DFT results

Q: What does r²SCAN give for La5Ga3 (space group P6_3/mcm, No. 193)?
A: The atomic volume is 31.3 A^3/atom.
As measured, La5Ga3 (P4/ncc) has a volume of 30.02 Å³/atom (diffraction).

Task: estimate the GGA-PBEsol result for NpAsS (space group P4/nmm, No. 129).
Answer: atomic volume 19.1 A^3/atom

Task: estimate the SevenNet-l3i5+D3(BJ) (machine-learned potential) result for AuScO2 (space group R-3m).
Answer: atomic volume 13.9 A^3/atom

Q: What does rev-vdW-DF2 give for Ge2S3 (space group Pnma)?
A: The atomic volume is 20.4 A^3/atom.

Q: What does r2SCAN+D3(BJ) give for GaSeBr7 (space group Pc, No. 7) (uniaxial strain ∥ [100]: -1%)?
A: The atomic volume is 33.6 A^3/atom.
In experiments on unstrained GaSeBr7 (Pc), the volume is 33.69 Å³/atom (208 K, diffraction).

Q: What does r²SCAN give for Nb9AsO25 (space group P4/n) (-3% uniaxial strain along [110])?
A: The atomic volume is 13.3 A^3/atom.

Q: What does HSE give for Pb3Y2MoO9 (space group P-3m1, No. 164)?
A: The atomic volume is 15.0 A^3/atom.

Q: What does GGA-PBEsol give for Rh2Zn3Pt3 (space group C222, No. 21)?
A: The atomic volume is 14.0 A^3/atom.

Task: estimate the r²SCAN result for gamma-ZrH (space group P42/mmc).
Answer: atomic volume 13.1 A^3/atom
As measured, ZrH (P42/mmc) has a volume of 13.01 Å³/atom (diffraction).

Q: What does PET-OMat-S (machine-learned potential) give for FeCo7 (space group Fmmm, No. 69)?
A: The atomic volume is 11.0 A^3/atom.

Task: estimate the GGA-PBEsol result for MgHf4TiNi6 (space group Imm2, No. 44) (under biaxial strain of +0.5% in the (001) plane).
Answer: atomic volume 15.0 A^3/atom

Task: estimate the rev-vdW-DF2 result for Ti4SnS10 (space group C2/m, No. 12) (under biaxial strain of +1.2% in the (001) plane).
Answer: atomic volume 20.2 A^3/atom

Q: What does r²SCAN give for Ti5Mo4Ir (space group P4/mmm, No. 123)?
A: The atomic volume is 15.5 A^3/atom.

Q: What does r²SCAN give for MgHgSn2P4 (space group I-4, No. 82)?
A: The atomic volume is 25.2 A^3/atom.

Task: estimate the r2SCAN+rVV10 result for W2V2STe7 (space group P3m1, No. 156).
Answer: atomic volume 24.8 A^3/atom

Task: estimate the GGA-PBEsol result for In5Ga3P4As4 (space group Cm, No. 8) (under biaxial strain of +1% in the (010) plane).
Answer: atomic volume 24.9 A^3/atom

Task: estimate the PET-OMat-S (machine-learned potential) result for WCu7 (space group Fm-3m).
Answer: atomic volume 12.6 A^3/atom

Q: What does PET-MAD-S 1.6+D3(BJ) (machine-learned potential) give for Na2LiCa6N3Se3 (space group C2/m) (+1.5% biaxial strain in the (100) plane)?
A: The atomic volume is 19.8 A^3/atom.

Task: estimate the GGA-PBEsol result for Cu2ZnGaTe4 (space group C2).
Answer: atomic volume 26.3 A^3/atom

Task: estimate the r²SCAN result for Hg2Zn2S3Se (space group R3m, No. 160).
Answer: atomic volume 23.5 A^3/atom

Task: estimate the CHGNet 0.3.0 (machine-learned potential) result for Ba2YFe3O8 (space group P4/mmm, No. 123) (under biaxial strain of -1.5% in the (100) plane).
Answer: atomic volume 13.4 A^3/atom

Task: estimate the OFR2 result for MnCo2Sn (space group Fm-3m).
Answer: atomic volume 12.9 A^3/atom
Experiment gives MnCo2Sn (Fm-3m) a volume of 13.57 Å³/atom (diffraction).

Task: estimate the GGA-PBEsol result for CaAgBi (space group P6_3mc, No. 186) (under 2 GPa).
Answer: atomic volume 24.7 A^3/atom

Task: estimate the r2SCAN+D3(BJ) result for PtTe2 (space group P-3m1).
Answer: atomic volume 24.7 A^3/atom
Measurements on it find a volume of 24.43 Å³/atom (diffraction).

Task: estimate the MACE-MPA-0 (machine-learned potential) result for MgSc2N (space group P63/mmc) (+1.5% biaxial strain in the (0001) plane).
Answer: atomic volume 18.5 A^3/atom

Q: What does GGA-PBEsol give for Ni2Ge (space group P4/nmm, No. 129) (under biaxial strain of +2% in the (001) plane)?
A: The atomic volume is 12.3 A^3/atom.

Q: What does GGA-PBEsol give for Mn2Pd3Ni5 (space group P4/mmm, No. 123)?
A: The atomic volume is 12.2 A^3/atom.

Q: What does OFR2 give for Ta3Os (space group Pm-3n, No. 223)?
A: The atomic volume is 16.8 A^3/atom.

Q: What does HISS give for CdAt2 (space group I-42d, No. 122)?
A: The atomic volume is 46.5 A^3/atom.

Task: estimate the SCAN+rVV10 result for MnPdSeS3 (space group Cm, No. 8) (uniaxial strain ∥ [010]: +0.8%).
Answer: atomic volume 19.2 A^3/atom

Q: What does PET-OMAD-S (machine-learned potential) give for CuAgZnBr4 (space group P1, No. 1) (P1 ordering, 67% unlike pairs)?
A: The atomic volume is 26.6 A^3/atom.

Task: estimate the MACE-MPA-0 (machine-learned potential) result for Zr4HfCrN6 (space group C2/m, No. 12).
Answer: atomic volume 12.9 A^3/atom